Computed values

monoclinic Ca2FeTeO6 in P21/c / r2SCAN+U / volume: 12.0 Å³ per atom
tetragonal BaZn12 in I4/mmm / r²SCAN / density: 7.07 g/cm³ / energy above competing phases: 109 meV/atom / cohesive energy: 1.62 eV/atom / states at Fermi level: 0.27 per eV per atom
MoZn3 in Pm-3m, (111) surface / RPBE / adsorption energy of H by RPBE: -0.52 eV / adsorption energy of OH by RPBE: -0.46 eV / adsorption energy of H less that of OH by RPBE: -0.06 eV
Li2Sm2Zn15 in R-3m / r²SCAN / energy of formation: -0.31 eV per atom
Hg7In32IrSe24 in P1, (10-1) surface / r2SCAN+rVV10 / surface energy: 0.46 J/m²
orthorhombic BaYAgSe3 in Cmcm / r2SCAN+rVV10 / energy of the cheapest swap of two unlike atoms: 2.02 eV
orthorhombic Tl2Cu2SnTe4 in Fmm2 / r²SCAN / net moment: 0.00 μB per atom
cubic PdIn2 in Fm-3m / r²SCAN / energy of the cheapest swap of two unlike atoms: 1.85 eV
tetragonal Sc8ZnIn23 in P4/mmm / r²SCAN / shear modulus: 29 GPa / Young's modulus: 75 GPa
chalcopyrite CdGeP2 in I-42d / DD-r2SCANH with spin-orbit coupling / calculated band gap: 1.77 eV [lab value: band gap 1.8 eV (0 K)]
rhombohedral YSb3Te6 in R-3m / HSE06 / calculated least direct gap: 1.12 eV / calculated band gap with spin-orbit coupling: 0.83 eV
TaPd8 in I4/mmm / r²SCAN / shear modulus: 67 GPa / Young's modulus: 182 GPa
orthorhombic Pr5Ge2Te2 in Cmce / r2SCAN+rVV10 (remark: 4f moments left out) / largest atomic moment: 0.27 μB / magnetisation: 0.00 T / size of the spin polarisation at Fermi level: 0.00 % / lead of parallel spins over the best other order: -10 meV per magnetic atom
orthorhombic CaMnO3 in Pnma, element: O, face: (0 1 0) / r2SCAN+U / energy of a vacancy of O in a face: 1.02 eV
rhombohedral Ba2Ni2Si in R-3m / r2SCAN+rVV10 (remark: the magnetic order is undecided) / net moment: 0.19 μB per atom
trigonal ScTa4C4 in P-3m1 / r²SCAN / volume: 12.3 Å³ per atom
monoclinic AgBi5Nb4O18 in Cm / HSE06 / calculated least direct gap: 4.03 eV / calculated band gap with spin-orbit coupling: 3.50 eV / density: 7.78 g/cm³ / energy above competing phases: 16 meV/atom
monoclinic Ag2ZrF7 in C2/c / r2SCAN+rVV10 / shear modulus: 21 GPa / Young's modulus: 57 GPa
orthorhombic Ca3PdGe3 in Cmcm / r²SCAN / volume: 22.5 Å³ per atom
tetragonal CdSb2 in I4122 / HSE06 with spin-orbit coupling / excess of the least direct gap over the band gap by HSE06 with spin-orbit coupling: 0.29 eV / narrowing of HSE06's band gap by spin-orbit coupling: 0.09 eV
monoclinic ordered Sr0.5Ca0.5O2 in C2 / r2SCAN+rVV10 / shear modulus: 39 GPa / Young's modulus: 101 GPa
tetragonal Pb9TiO11 in P4 / HSE06+D3 / calculated band gap: 2.34 eV
triclinic AgMg4Ti5O16 in P1 / r²SCAN / shear modulus: 60 GPa / Young's modulus: 157 GPa
CsCl-type ScRu / PBEsol / energy of formation: -0.49 eV per atom [lab value: formation enthalpy -89 kJ/mol (give or take 0.023, by direct synthesis calorimetry)]